Calculated properties

ZrCr2B4 in #71 by MACE-MPA-0 (machine-learned potential) (remark: without LO-TO splitting) -> highest zone-center phonon frequency 827 cm⁻¹
MnPtNi2 in P4/mmm, at 2.5 GPa by CHGNet 0.3.0 (machine-learned potential) -> volume 12.4 Å³ per atom
Ti2CrN in #160 by r²SCAN -> formation energy -0.87 eV per atom
MnCuS2 in #166, at the lattice parameters of MnPdS2 by PBEsol+DMFT -> calculated band gap 0.00 eV
Na2Ta2Se3S in #156, (0001) in-plane biaxial strain of +2% by HSE06 -> strain normal to the (0001) plane -1.118 %
Hf4ZrSSe9 in #156 by r²SCAN+D3(BJ) -> volume 25.0 Å³ per atom
HfZr3Si8 in #8, Imm2 configuration by r²SCAN+D3(BJ)-ATM -> density of states within about 0.4 eV of the Fermi level 0.252 states/eV per atom
RePt3S8 in #12 by rVV10 -> density 7.397 g/cm³, mean distance to the nearest neighbour 2.429 Å, lattice constant a 12.03 Å, lattice constant b 3.586 Å, lattice constant c 12.04 Å, β of the conventional cell 117.4 °
Hf6CN2 in #162, (10-10) in-plane biaxial strain of -0.5% by r²SCAN -> lattice constant c 5.185 Å, density 13.09 g/cm³, mean distance to the nearest neighbour 2.251 Å, shortest distance from C to its first shell of neighbours 2.257 Å, longest distance from C to its first shell of neighbours 2.269 Å, strain normal to the (10-10) plane 0.232 %
Zr3W2 in #139, +1.6% strain applied along the [001] axis by r²SCAN+SOC -> density of states within about 0.2 eV of the Fermi level 1.423 states/eV per atom, energy relative to the unstrained cell 1.010 meV/atom, uniaxial stress, positive in tension 1.212 GPa
Sn3PtS8 in #164 by N12-SX -> mean electron effective mass 0.54 electron masses
magnesium cyanamide in #166, -2% strain applied along the [0001] axis by r²SCAN+rVV10 -> hole mass (harmonic mean over directions) 1.134 m_e, energy relative to the unstrained cell 5.227 meV/atom, uniaxial stress, positive in tension -7.549 GPa
C2H8BrN in #12 by N12 -> hole mass (harmonic mean over directions) 2.234 m_e
CeSeF in #129 by GGA-PBEsol -> density of states within about 0.2 eV of the Fermi level 2.510 states/eV per atom, spin polarisation near the Fermi level 96.93 %, largest spin moment on one atom 0.911 μB
VCrPt2 in #123 by GGA-PBEsol (remark: doubtful: the run may have ended in a false, metastable or unconverged electronic or spin state) -> lattice constant a 2.642 Å, lattice constant c 23.07 Å, density 15.25 g/cm³, mean distance to the nearest neighbour 2.642 Å
HfGe2SiO8 in #71 by SevenNet-0+D3(BJ) (machine-learned potential) -> formation energy -2.38 eV per atom
Pd5Cu in #65, (001) in-plane biaxial strain of +1.5% by r²SCAN -> density of states within about 0.2 eV of the Fermi level 1.258 states/eV per atom, energy relative to the unstrained cell 2.588 meV/atom, mean in-plane stress, positive in tension 1.935 GPa
SnTeS4 in #10 by r²SCAN+D3(BJ) -> shear modulus (Hill average) 19.51 GPa, Young's modulus (Hill average) 48.85 GPa, Poisson's ratio (Hill average) 0.252
Sr3CoN3 in #63 by HSE06 -> calculated band gap 1.40 eV
YPdMn in #51 by GGA-PBEsol (remark: not the ground state; doubtful) -> density of states within about 0.2 eV of the Fermi level 0.782 states/eV per atom, shear modulus (Hill average) 37.55 GPa, Young's modulus (Hill average) 101.5 GPa, Poisson's ratio (Hill average) 0.351, longitudinal speed of sound in a polycrystal 4.676 km/s, transverse speed of sound in a polycrystal 2.238 km/s
Sr4CdS5 in #139 by GGA-PBEsol -> hole mass (harmonic mean over directions) 0.628 m_e, shear modulus (Hill average) 32.94 GPa, Young's modulus (Hill average) 82.48 GPa, elastic constant C11 96.50 GPa, elastic constant C12 44.48 GPa
Pb3CdS4 in #215 by r²SCAN -> lattice constant a 6.419 Å, density 5.414 g/cm³, mean distance to the nearest neighbour 2.683 Å
Mg5Zn in #38, (100) in-plane biaxial strain of +2% by GGA-PBEsol -> volume 21.4 Å³ per atom
In7P2As3Sb2 in #8 by r²SCAN -> formation energy -0.32 eV per atom
UFe4C4 in #87 by BEEF-vdW -> net magnetic moment 0.48 μB per atom
silicon carbide in #156, (11-20) in-plane biaxial strain of -1% by revTPSS -> mean electron effective mass 0.34 electron masses [lab value: unstrained SiC (alpha, wurtzite, P63mc): electron mass = 0.6 m_e (300 K)]
barium molybdate in #141 by GGA-PBEsol -> volume 18.7 Å³ per atom [lab value: BaMoO4 (I41/a): volume = 16.67 Å³/atom (298 K, diffraction)]
Ti4GeN2 in #63 by PET-OMat-S (machine-learned potential) -> bulk modulus 186 GPa
RbScGaF7 in #38 by GGA-PBEsol -> volume 13.4 Å³ per atom
simple cubic silicon, (001) in-plane biaxial strain of +0.75% by GGA-PBEsol -> density of states within about 0.2 eV of the Fermi level 0.429 states/eV per atom, mean Fermi velocity 13.23 10⁵ m/s
Y3Zn2In3 in #189 by GGA-PBEsol -> density of states within about 0.2 eV of the Fermi level 0.609 states/eV per atom
HfTiCu in P4/nmm, -1.5% biaxial strain in the (110) plane by r²SCAN -> lattice constant a 3.067 Å, lattice constant c 10.57 Å, density 9.690 g/cm³, mean distance to the nearest neighbour 2.681 Å, shortest distance from Hf to its first shell of neighbours 2.816 Å, longest distance from Hf to its first shell of neighbours 3.344 Å